Computed values

Q: What does HSE06 give for CdLuRbF6 in #74?
A: The calculated band gap is 6.2 eV.

Q: What does PBEsol+U+V give for CoLi5Cl8 in #71 (element: Co)?
A: The mean U by linear response is 5.47 eV, the mean V to the ligands by linear response is -0.01 eV and the d share of the valence-band top by PBEsol+U+V is 1 %.

Task: estimate the HSE06 result for CsAuF4 in Immm.
Answer: calculated band gap 4.9 eV

Task: estimate the HSE06 result for CsCaYF6 in F-43m.
Answer: calculated least direct gap 9.26 eV

Q: What does r2SCAN+rVV10 give for cubic perovskite SnRbBr3?
A: The calculated band gap is 0.4 eV.

Q: What does r2SCAN+rVV10 give for GdBrCl in #160?
A: The exfoliation energy is 13.3 meV/Å².

Q: What does r2SCANh give for CsNaMoO4 in Pna21?
A: The energy of formation is -2.2 eV/atom.

Task: estimate the HSE06 result for BiO2 in #88.
Answer: calculated band gap 2.0 eV
Experiment gives BiO2 (C2/c) a band gap of 2.0 eV (powder).

Task: estimate the r2SCAN+rVV10 result for NaMg2PBr2 in P-3m1.
Answer: density 2.89 g/cm³, energy above competing phases 37 meV/atom and cohesive energy 3.21 eV/atom

Task: estimate the PBE result for ZnFe3C in #221.
Answer: net moment 0.8 μB/atom

Q: What does r2SCAN give for CuCo2Zr6 in #140?
A: The energy of formation is -0.1 eV/atom.

Task: estimate the r2SCANh result for NaZnAlN2 in P2/m.
Answer: calculated band gap 2.6 eV

Q: What does r2SCAN give for CrOBr in Pmmn (remark: the magnetic order is undecided)?
A: The net moment is 1.0 μB/atom.

Task: estimate the r2SCAN result for Rh3Ru3Ca2B4 in #191 (remark: the magnetic order is undecided).
Answer: net moment 0.1 μB/atom

Q: What does HSE06 give for Zn3Li2NaP3 in #160?
A: The calculated band gap is 1.9 eV.

Q: What does PBE give for NaTaCl6 in R-3?
A: The density is 2.96 g/cm³, the energy above competing phases is 17 meV/atom and the cohesive energy is 3.74 eV/atom.

Q: What does r2SCAN give for CuFe2C3N3 in #36?
A: The calculated band gap is 0.0 eV.

Task: estimate the r2SCAN result for Li2GaVO4 in I-4m2.
Answer: energy of formation -2.3 eV/atom

Task: estimate the r2SCAN+rVV10 result for wurtzite MgTe.
Answer: density 3.77 g/cm³, energy above competing phases -493 meV/atom and cohesive energy 3.19 eV/atom
In the lab, it shows a density of 3.85 g/cm³ (wurtzite). In the lab, MgTe (phase not stated) shows a cohesive energy of 571 kJ/mol (heats of formation).

Q: What does r2SCAN+U+rVV10 give for MnNaCs2Br6 in #139?
A: The net moment is 0.4 μB/atom.

Task: estimate the r2SCAN result for Mn2Fe2PdZn in P4/nmm.
Answer: net moment 0.0 μB/atom

Q: What does r2SCAN+rVV10 give for GaRh2CaSi in #107?
A: The volume is 17 Å³/atom.

Task: estimate the PBE result for hexagonal InFeO3 in #194.
Answer: largest atomic moment 3.39 μB, magnetisation 0.00 T and lead of parallel spins over the best other order -358 meV per magnetic atom

Q: What does r2SCAN give for ReSnF6 in #225?
A: The energy of formation is -2.3 eV/atom.

Q: What does r2SCAN+rVV10 give for AgLuSe2 in #19?
A: The volume is 23 Å³/atom.

Q: What does PBE0 give for CoIBr in #24?
A: The largest atomic moment is 2.59 μB, the magnetisation is 0.00 T and the lead of parallel spins over the best other order is -26 meV per magnetic atom.

Task: estimate the r2SCAN linear response result for TcCuAc2O6 in #14 (transition: Néel).
Answer: Curie-Weiss temperature by linear response -506 K, magnon bandwidth by linear response 399 meV and magnon speed by linear response 61.9 km/s

Q: What does r2SCAN give for Co4Si in #164?
A: The largest atomic moment is 2.01 μB, the magnetisation is 1.19 T, the size of the spin polarisation at Fermi level is 27 % and the lead of parallel spins over the best other order is 69 meV per magnetic atom.

Q: What does r2SCAN+U+rVV10 give for RuMnLiBr6 in #5?
A: The density is 4.67 g/cm³ and the energy above competing phases is 6 meV/atom.

Task: estimate the r2SCAN result for Ir3Cr2 in #164 (spin-unpolarized).
Answer: density 17.08 g/cm³, cohesive energy 5.66 eV/atom and states at Fermi level 0.87 per eV per atom

Q: What does r2SCAN+rVV10 give for Tl4GeTe4 in #114 (spin-unpolarized)?
A: The volume is 37 Å³/atom.

Task: estimate the r2SCAN+rVV10 result for La3SbSe3 in C2.
Answer: Debye mean of the sound speeds 2.58 km/s, highest sound speed in any direction 4.34 km/s, lowest sound speed in any direction 2.12 km/s, acoustic impedance of a polycrystal 27.1 MRayl and least lattice thermal conductivity at 300 K by Cahill's model 0.51 W/(m K)